crystal  space group  system  method  result  expt.
rhombohedral ordered Sc$_{0.5}$Ga$_{0.5}$N  R$\bar{3}$m  +1% biaxial strain in the (0001) plane  LDA  theoretical band gap 1.36 eV  -
cubic IrIn$_{6}$Si$_{2}$O$_{8}$  Fm$\bar{3}$m  -  PBE  lattice constant a 10.14 Å; density 6.778 g/cm³; mean distance to the nearest neighbour 1.990 Å; shortest distance from In to its first shell of neighbours 2.415 Å; longest distance from In to its first shell of neighbours 2.544 Å  -
monoclinic Mg$_{3}$HgS$_{2}$Se$_{2}$  Cm  -  r2SCAN  density 4.093 g/cm³; mean distance to the nearest neighbour 2.510 Å; lattice constant a 15.25 Å; lattice constant b 4.160 Å; lattice constant c 7.178 Å; β of the conventional cell 118.0 °  -
hexagonal Pd$_{3}$Ni$_{3}$GeSi$_{2}$  P$\bar{6}$  -  SevenNet-l3i5 (machine-learned potential)  volume 13.1 Å³ per atom  -
trigonal ScInAlN$_{3}$  P3m1  -3% uniaxial strain along [1-100]  LDA  lattice constant a 3.037 Å; lattice constant c 7.594 Å; density 6.141 g/cm³; mean distance to the nearest neighbour 2.105 Å; shortest distance from N to its first shell of neighbours 2.029 Å; longest distance from N to its first shell of neighbours 2.295 Å  -
rhombohedral ordered SnS$_{1.25}$Se$_{0.75}$  R3m  -  LDA  volume 23.6 Å³ per atom  -
baddeleyite titania  -  +2% biaxial strain in the (100) plane  PBEsol  lattice constant a 4.741 Å; lattice constant b 4.964 Å; lattice constant c 5.104 Å; density 4.489 g/cm³; mean distance to the nearest neighbour 1.913 Å; shortest distance from Ti to its first shell of neighbours 1.876 Å  unstrained TiO2 (akaogiite, P21/c): density = 4.72 g/cm³
monoclinic Li$_{2}$GaAlO$_{4}$  Pc  -  SevenNet-0 (machine-learned potential)  volume 10.8 Å³ per atom  -
TiSSe  -  two-dimensional structure, +2.4% uniaxial strain in its plane, at right angles to a shortest lattice vector, other dimensions held  r2SCAN  electron affinity 5.56 eV  -
tetragonal Fe$_{6}$CuNi  P4/mmm  -  PBE  energy of formation 0.08 eV per atom  -
rhombohedral Cr$_{6}$PAs$_{5}$  R32  -  SevenNet-l3i5 (machine-learned potential)  energy of formation -0.27 eV per atom  -
tetragonal ordered Hf$_{0.5}$Zr$_{0.5}$O$_{2}$  P$\bar{4}$m2  +3% uniaxial strain along [110], other dimensions held  PBE  theoretical smallest direct gap 4.113 eV  -
CuGaSn2O6  R3  -  MACE-MPA-0 (machine-learned potential)  lowest optical phonon at the zone centre (negative if imaginary) 59.30 cm⁻¹  -
tetragonal CoAgAl$_{2}$  P4/mmm  -1.2% biaxial strain in the (001) plane  PBEsol  lattice constant a 2.820 Å; lattice constant c 6.817 Å; density 6.761 g/cm³; mean distance to the nearest neighbour 2.537 Å; shortest distance from Ag to its first shell of neighbours 2.820 Å; longest distance from Ag to its first shell of neighbours 2.824 Å  -
orthorhombic CrMnSe$_{2}$  Imm2  -  PBE  density 5.854 g/cm³; mean distance to the nearest neighbour 2.630 Å; lattice constant a 3.821 Å; lattice constant b 11.88 Å; lattice constant c 6.623 Å; mean distance from the Se site to its 6 nearest neighbours 2.661 Å  -
zinc telluride (ZnTe)  -  +1.5% biaxial strain in the (110) plane  WC  volume 29.3 Å³ per atom  unstrained ZnTe (F-43m): volume = 28.08 Å³/atom (diffraction)